Computed values

## zinc silicon diarsenide (Pna21, orthorhombic)
HSE06 results
mean atomic volume: 21.7 A^3/atom

## CoScB2 (Cmcm, orthorhombic)
r2SCAN results
mean atomic volume: 10.0 A^3/atom

## In2MoS2 (P63/mmc)
vdW-DF-cx results
mean atomic volume: 21.2 A^3/atom

## Al2MgSiN4 (P21, monoclinic)
r2SCAN+rVV10 results
mean atomic volume: 10.4 A^3/atom

## AlZrMg2B8 (P6/mmm, hexagonal)
r2SCAN results
mean atomic volume: 9.5 A^3/atom

## VSn3Zn5N9 (P21, monoclinic)
r2SCAN results
mean atomic volume: 12.8 A^3/atom

## LaCaBC2 (I4mm, tetragonal)
r2SCAN results
mean atomic volume: 16.6 A^3/atom

## Nb3Sb2Te5 (I-43m, cubic)
r2SCAN results
mean atomic volume: 24.2 A^3/atom

## Mg2Sr Laves phase
r2SCAN results
mean atomic volume: 31.4 A^3/atom
measured: volume 31.40 Å³/atom (diffraction)

## D8m pentavanadium trisilicide
r2SCAN results
mean atomic volume: 12.8 A^3/atom
measured: volume 13.21 Å³/atom (diffraction)

## Ga2Ca5Sb6 (Pbam, orthorhombic)
r2SCAN results
mean atomic volume: 29.2 A^3/atom

## NaNiGa2Al4 (P4/mmm)
PBEsol results
mean atomic volume: 17.5 A^3/atom